{"formula": "CuAlCr2Se6", "sg": "R3", "xc": "SevenNet-0 (machine-learned potential)", "mean atomic volume [A^3/atom]": 20.7}
{"formula": "PbHgTe2", "sg": "P-4m2, No. 115", "xc": "DFT-LDA", "mean atomic volume [A^3/atom]": 39.0}
{"formula": "TaMo", "sg": "Cmmm", "xc": "GGA-PBEsol", "mean atomic volume [A^3/atom]": 16.4}
{"formula": "ZnS", "sg": "P6422, No. 181", "measured": "ZnS (10-layer polytype, P63mc): volume 19.76 Å³/atom (diffraction)", "xc": "PET-MAD-S 1.6 (machine-learned potential)", "mean atomic volume [A^3/atom]": 17.7}
{"formula": "SnAg8Se6", "sg": "Pmn21, No. 31", "measured": "volume 22.80 Å³/atom (diffraction)", "xc": "r²SCAN", "mean atomic volume [A^3/atom]": 23.2}
{"formula": "Sr2NF", "sg": "R-3m", "xc": "GGA-PBE", "mean atomic volume [A^3/atom]": 19.5}
{"formula": "ordered GaAs0.2Sb0.8", "sg": "I-4m2, No. 119", "case": "-1% biaxial strain in the (110) plane", "xc": "GGA-PBE", "mean atomic volume [A^3/atom]": 28.4}
{"formula": "CdMnZnS3", "sg": "Imm2", "case": "-1.5% biaxial strain in the (001) plane", "xc": "PET-OMat-S+D3(BJ) (machine-learned potential)", "mean atomic volume [A^3/atom]": 21.6}